Calculated properties

Ti3Mn2Fe (space group P4/mmm) ((001) plane strained biaxially by -1.5%) was studied in DFT-LDA, where its calculated E_gap equals 0.00 eV. BaCaMgTe3 (space group Cmcm) was studied in PET-OMat-S (machine-learned potential) (remark: without LO-TO splitting), where its ω_max(Γ) equals 268 cm⁻¹. Within HSE06 hybrid DFT, MgZn2O3 (space group I4/mmm) (+2.25% biaxial strain in the (001) plane, other dimensions held) is found to have a calculated E_gap of 3.10 eV. In experiments on MgZn2O3 (alloy, P63mc), the band gap is 3.99 eV (film, optical transmission). Sr4SbCl5 (space group Immm) was studied in DFT (PBEsol) (remark: doubtful), where its mean high-frequency relative permittivity equals 4.140 and its directionally averaged long-wavelength refractive index equals 2.035. Within DFT (PBEsol), RhAsSe (space group P2_13) ((111) plane strained biaxially by -0.75%) is found to have a low-frequency dielectric constant of 26.0. Ba2AuAlO4 (space group P4/mmm) was studied in MACE-MPA-0 (machine-learned potential), where its elastic modulus C44 equals 31.94 GPa, its isotropic Poisson ratio (VRH) equals 0.306, its longitudinal sound velocity vl (polycrystalline) equals 4.533 km s⁻¹, its polycrystalline transverse sound velocity equals 2.399 km s⁻¹ and its Debye temperature ΘD from the average sound velocity equals 315.1 K. Within rVV10, Sb2Se2Te (space group R-3m) (-2% uniaxial strain along [11-20]) (remark: without LO-TO splitting) is found to have an ω_max(Γ) of 181 cm⁻¹. Zn3SeTe2 (space group P6_3mc) was studied in SOGGA, where its V/N equals 25.8 Å³ per atom.